r²SCAN run on Mn2NiCuAl2 (C2/m) finished: volume = 14 Å³/atom
r²SCAN run on PtSi3 (P4/mbm) finished: energy of formation = -0.1 eV/atom
r2SCAN with independent particles and HSE06's gap, where absorption reaches 1 per μm run on Cs4Sb2IBrCl10 (Cmmm), gap: HSE06, wavelength: 1550, thickness: 500 (remark: by direct transitions alone, 0.31 eV above the indirect gap) finished: photon energy at which absorption reaches 1 per μm = 0.77 eV
r2SCAN+rVV10 run on ZrWO5 (P-1) finished: volume = 12 Å³/atom
r2SCAN+U+rVV10 run on CrSnSeO4 (P-1) finished: largest atomic moment = 2.38 μB, magnetisation = 0.00 T, lead of parallel spins over the best other order = -57 meV per magnetic atom
HSE run on Rh3B7O13Br (F-43c) finished: theoretical least direct gap = 3.11 eV
HSE run on Bi2SnO6 (P-31c) finished: theoretical least direct gap = 2.54 eV
r2SCAN+rVV10 run on Cu5InTe4 (Pm) finished: net moment = 0.0 μB/atom
r²SCAN run on Ag2Mg2SiO5 (Ama2) finished: energy of formation = -2.2 eV/atom
GGA-PBEsol run on Hf4CoPd5Sn4 (P-42m) finished: volume = 19 Å³/atom
r²SCAN run on Ca3RhBi3 (P-6m2) finished: volume = 29 Å³/atom
r²SCAN run on Zn2Ti3O8 (P-4) finished: shear modulus = 17 GPa, Young's modulus = 46 GPa
HSE run on iron vanadate-II finished: volume = 12 Å³/atom; vs experiment: volume 11.86 Å³/atom (diffraction)
r²SCAN run on LaPd6Si3 (Pnma) finished: volume = 16 Å³/atom
DD-r2SCANH with spin-orbit coupling run on silver selenide (C2/m) finished: theoretical band gap = 2.5 eV; vs experiment: Ag2Se (β): band gap 0.07 eV
PBEsol+DMFT at 600 K with a fixed double counting, paramagnetic run on Fe9Si (R-3m), double counting: fixed, bands: pbesol, kelvin: 600 finished: paramagnet's gap by DMFT = 0.0 eV, paramagnet's largest lasting local moment along one axis by DMFT = 2.24 μB, largest instantaneous local moment along one axis by DMFT = 2.56 μB
r²SCAN run on Pd9Te8 (Fm-3m) finished: volume = 24 Å³/atom
HSE run on B5C2 (Pnma) finished: theoretical least direct gap = 3.94 eV
r²SCAN run on Cs3MgInSn3 (P2_1/m) finished: volume = 46 Å³/atom
r²SCAN run on Y2CuO4 (I4/mmm) finished: net moment = 0.0 μB/atom
r²SCAN run on TiIn2Sn (Pmma) finished: largest atomic moment = 0.80 μB, magnetisation = 0.00 T, size of the spin polarisation at Fermi level = 0.00 %, lead of parallel spins over the best other order = -12 meV per magnetic atom
r2SCAN+rVV10 run on PbZr3O2 (Pc) finished: volume = 17 Å³/atom
r²SCAN run on Ta6Mo12Ga5AlB24 (Pmmm) finished: shear modulus = 124.7 GPa, Young's modulus = 324 GPa
r²SCAN run on MnCoGa (P-3m1) finished: volume = 13 Å³/atom